TiMo [R-3m] was studied in GGA-PBEsol, where its density of states within about 0.2 eV of the Fermi level equals 1.271 states/eV per atom and its mean Fermi velocity equals 4.226 10⁵ m/s.
Within PET-MAD-S 1.6+D3(BJ) (machine-learned potential), M'-TaYO4 (-1.6% (001) biaxial strain) is found to have an energy relative to the unstrained cell of 5.804 meV/atom and a mean in-plane stress, positive in tension of -4.953 GPa.
Zn3Cd2Mg3Te8 [Cmm2] was studied in PBE+D3(BJ), where its mean electron mass equals 0.12 m_e.
Within WC, cubic Laves phase PbAu2 (+2.4% (110) biaxial strain) is found to have a volume of 21.7 Å³/atom. As measured, unstrained PbAu2 (Fd-3m) has a volume of 20.75 Å³/atom (diffraction).
Within rev-vdW-DF2, Sn6SSe5 [Amm2] (-3% (001) biaxial strain) is found to have a volume of 25.1 Å³/atom.
SrCu2O2 [I41/amd] (+2% biaxial strain in the (110) plane) was studied in GGA-PBE, where its energy relative to the unstrained cell equals 4.555 meV/atom and its mean in-plane stress, positive in tension equals 2.456 GPa.
Al2AsP [P3m1] (+3% (10-10) biaxial strain) was studied in PBE+D3, where its volume equals 22.8 Å³/atom.
Within PBE+SOC, an isolated sheet of PtSeTe (in-plane εxx = εyy = +0.5%) is found to have a density of states within about 0.2 eV of the Fermi level of 0.338 states/eV per atom.
MoSi2-type Zr2Cu was studied in r²SCAN, where its density of states within about 0.2 eV of the Fermi level equals 0.547 states/eV per atom.
Within GGA-PBE, Fe3Ru3Sc2C2 [P-4m2] is found to have a net moment of 0.23 μB/atom.
Within PBE+D3(BJ), GaAlNSb [Cm] (remark: doubtful: it includes the strain energy of another functional's geometry) is found to have an energy of formation of -0.32 eV/atom.
Fe4NiMgO8 [R3m] (-0.8% (0001) biaxial strain) was studied in BLYP (remark: not the ground state), where its density of states within about 0.4 eV of the Fermi level equals 0.885 states/eV per atom, its spin polarisation near the Fermi level equals -3.28 % and its largest spin moment on one atom equals 3.793 μB.
Within SevenNet-0 (machine-learned potential), Ta2ZrC3 [P21/m] (uniaxial [001] strain of +1%) is found to have an energy relative to the unstrained cell of 0.941 meV/atom and a uniaxial stress, positive in tension of 2.552 GPa.
An isolated sheet of GaS was studied in HSE06@PBE, where its ionization energy equals 6.80 eV.
zinc-blende SiGe (uniaxial [111] strain of +1%) was studied in LDA, where its lowest optical phonon at the zone centre (negative if imaginary) equals 410.8 cm⁻¹.
ScCu2InS4 [I-4] (+1.5% biaxial strain in the (100) plane) was studied in GGA-PBEsol, where its computed smallest direct gap equals 1.172 eV.
SnZnP2 [I-42d] (lattice fixed to that of ZnSnAs2) was studied in r²SCAN, where its mean distance to the nearest neighbour equals 2.515 Å and its mean distance from the P site to its 4 nearest neighbours equals 2.543 Å.
Within HSE06+D3(BJ), Zn3SnO4 [P3m1] (at 8 gigapascals) is found to have a computed band gap of 0.00 eV.
Within LDA, SnTiSe4 [P3m1] is found to have a bulk modulus of 36 GPa.
Within PBE0@PBE, SnPbI6 [R3] (uniaxial [11-20] strain of -1.6%) is found to have a computed smallest direct gap of 2.096 eV.
TaVN2 [P3m1] (-3% uniaxial strain along [0001]) was studied in TPSS, where its density of states within about 0.4 eV of the Fermi level equals 0.534 states/eV per atom.
Ga2Cu9Au [P3m1] (-1.6% (0001) biaxial strain) was studied in AM05, where its density of states within about 0.4 eV of the Fermi level equals 0.316 states/eV per atom.
Within PBE+D3(BJ), PbO [Pmn21] is found to have a volume of 18.9 Å³/atom. When PbO (P4/nmm) is measured, the volume is 19.64 Å³/atom (diffraction).
BiAgCs2Br6 [P4/mmm] (uniaxial [100] strain of +1.5%) was studied in GGA-PBEsol, where its computed band gap equals 0.00 eV. When unstrained BiAgCs2Br6 (double perovskite, Fm-3m) is measured, the band gap is 2.19 eV.